First-principles data

Ba2GaNbO6 [Pmm2] was studied in r²SCAN (remark: doubtful), where its mean electron mass equals 0.71 m_e.

Within GGA-PBE, TaNbCSi [R3m, rhombohedral] is found to have a density of states within about 0.2 eV of the Fermi level of 0.669 states/eV per atom and a mean Fermi velocity of 4.812 10⁵ m/s.

When SiC (phase not stated) is measured, the hole mass is 1 m_e (mean value). Within r2SCAN+D3(BJ), SiC [P63/mmc] is found to have a hole mass (harmonic mean over directions) of 0.644 m_e.

When unstrained ZrO2 (monoclinic, P21/c) is measured, the highest zone-centre phonon is 757 cm⁻¹ (highest Raman-active mode, Raman spectroscopy). Within GGA-PBE, rutile-type ZrO2 (biaxially strained by +3.6% in the (001) plane, cell otherwise fixed) (remark: without LO-TO splitting) is found to have a top optical phonon of 672 cm-1.

Mg2LaCu9 [P63/mmc, hexagonal] was studied in revPBE, where its density of states within about 0.4 eV of the Fermi level equals 0.421 states/eV per atom.

perovskite-type RbNbO3 [Amm2, orthorhombic] was studied in HSE, where its computed smallest direct gap equals 4.598 eV.

Measurements on unstrained In2Ge2O7 (C2/m) find a band gap of 4.43 eV. monoclinic In2Ge2O7 (+2.4% isotropic strain within the (010) plane) was studied in HSE06@PBE, where its computed band gap equals 3.28 eV.

Within PBE+rVV10L, LaPbAlNbO6 [F-43m, cubic] (+2% isotropic strain within the (111) plane) is found to have a density of states within about 0.2 eV of the Fermi level of 0.495 states/eV per atom.

Ga2Al3P3As2 [Cm, monoclinic] was studied in PBE+D3 (remark: doubtful), where its mean electron mass equals 0.35 m_e.

InScO3 [C2/m, monoclinic] was studied in GGA-PBEsol, where its density equals 5.476 g/cm³, its mean distance to the nearest neighbour equals 2.050 Å, its lattice constant a equals 11.96 Å, its lattice constant b equals 3.213 Å, its lattice constant c equals 6.823 Å and its β of the conventional cell equals 106.0 °.

PtCrO2 [C2/m, monoclinic] was studied in AM05, where its density of states within about 0.4 eV of the Fermi level equals 0.204 states/eV per atom and its largest spin moment on one atom equals 2.558 μB.

ZrGeN2 [P4/mmm, tetragonal] was studied in MACE-MPA-0 (machine-learned potential) (remark: without LO-TO splitting), where its top optical phonon equals 338 cm-1.

Within PET-OMat-S (machine-learned potential), GaFe3O6 [R3, rhombohedral] is found to have a volume of 10.5 Å³/atom.

Within GGA-PBEsol, Y2MnNiO6 [P-6m2, hexagonal] (remark: doubtful) is found to have a density of states within about 0.2 eV of the Fermi level of 0.245 states/eV per atom and a spin polarisation near the Fermi level of 26.94 %.

Cd2SSe [P4/mmm, tetragonal] (ε = +1.6% along [001], all other strain components zero) was studied in r2SCAN+D4 (remark: without LO-TO splitting), where its top optical phonon equals 191 cm-1.

Within GGA-PBE, Nb4CN3 [Cmmm, orthorhombic] (under +2.25% shear between [001] and [010]) is found to have a computed band gap of 0.00 eV.

As measured, GeO2 (P42/mnm) has a volume of 9.26 Å³/atom (diffraction). Within SevenNet-0+D3(BJ) (machine-learned potential), alpha-cristobalite GeO2 [P41212, tetragonal] is found to have a volume of 14.5 Å³/atom.

Within PET-MAD-S 1.6 (machine-learned potential), HfZrNbN3 [I4mm, tetragonal] is found to have an elastic constant C44 of 69.28 GPa, a Poisson's ratio (Hill average) of 0.281, a longitudinal speed of sound in a polycrystal of 6.260 km/s, a transverse speed of sound in a polycrystal of 3.454 km/s and an elastic Debye temperature of 506.4 K.

Within r²SCAN, Sc3InAlN5 [Cm, monoclinic] is found to have a volume of 11.1 Å³/atom.

Within GGA-PBEsol, MoIrCoNi [Pmmm, orthorhombic] is found to have a density of 13.61 g/cm³, a mean distance to the nearest neighbour of 2.569 Å, a lattice constant a of 3.632 Å, a lattice constant b of 3.634 Å, a lattice constant c of 3.752 Å and a mean distance from the Mo site to its 12 nearest neighbours of 2.597 Å.

Within GGA-PBE, TiMoSi4 [Amm2, orthorhombic] (biaxially strained by +3% in the (001) plane, cell otherwise fixed) is found to have a mean distance to the nearest neighbour of 2.558 Å, a shortest distance from Mo to its first shell of neighbours of 2.658 Å and a longest distance from Mo to its first shell of neighbours of 2.967 Å.

LaB6 [Pm-3m, cubic] (under +4.5% shear between [110] and [001]) was studied in GGA-PBE, where its mean distance to the nearest neighbour equals 1.849 Å, its shortest distance from B to its first shell of neighbours equals 1.660 Å and its longest distance from B to its first shell of neighbours equals 1.769 Å.

As measured, BiSbSe2Te (R3m) has a highest zone-centre phonon of 186.6 cm⁻¹ (5 K, polarised Raman scattering). BiSbSe2Te [R3m, rhombohedral] was studied in PET-OMAD-S+D3(BJ) (machine-learned potential) (remark: without LO-TO splitting), where its top optical phonon equals 183 cm-1.

Au2AgIn [P-6m2, hexagonal] (at 0.5 gigapascals) was studied in DFT-LDA, where its lattice constant a equals 4.183 Å, its density equals 12.58 g/cm³, its mean distance to the nearest neighbour equals 2.705 Å and its mean distance from the Ag site to its 6 nearest neighbours equals 2.752 Å.

WMo3S8 [Imm2] was studied in optB88-vdW (remark: doubtful), where its mean electron mass equals 0.68 m_e.

WReSe4 [P-6m2] was studied in rev-vdW-DF2, where its energy of formation equals -0.31 eV/atom.

Ru3Co [Imm2, orthorhombic] was studied in WC, where its energy of formation equals 0.09 eV/atom.

Within PBE+D3(BJ), BiVSe4 [Cm] is found to have a shortest distance from Bi to its first shell of neighbours of 2.881 Å and a longest distance from Bi to its first shell of neighbours of 2.937 Å.

Experimentally, PbSe (Fm-3m) has a band gap of 0.28 eV (300 K, direct). rock-salt PbSe [Fm-3m] was studied in GW (G0W0 from LDA), where its computed band gap equals 0.44 eV.

Within GGA-PBEsol, Al2PAs [P-4m2, tetragonal] is found to have a volume of 21.7 Å³/atom.

Within r²SCAN, Ba2LaTaO6 [Fm-3m, cubic] is found to have a computed band gap of 4.05 eV.

Experiment gives HgBr (I4/mmm) a volume of 30.00 Å³/atom (diffraction). Within r2SCAN+D3(BJ), HgBr [I4/mmm, tetragonal] is found to have a volume of 30.4 Å³/atom.